Simulation summary

ordered Rb0.5Li0.5Au [P4/mmm] (at 4 GPa) was studied in PET-MAD-S 1.6 (machine-learned potential), where its volume equals 20.6 Å³/atom.
Within PET-MAD-S 1.6 (machine-learned potential), Y3Sc4N7 [R-3m] (R-3m order with 43% unlike pairs) is found to have a volume of 12.7 Å³/atom.
Measurements on CsPbBr3 (Pm-3m) find a volume of 40.45 Å³/atom (diffraction). cubic CsPbBr3 [Pm-3m] was studied in MACE-MPA-0 (machine-learned potential), where its volume equals 43.5 Å³/atom.
Within rev-vdW-DF2, TaWSe2Te2 [P-6m2] is found to have a volume of 23.6 Å³/atom.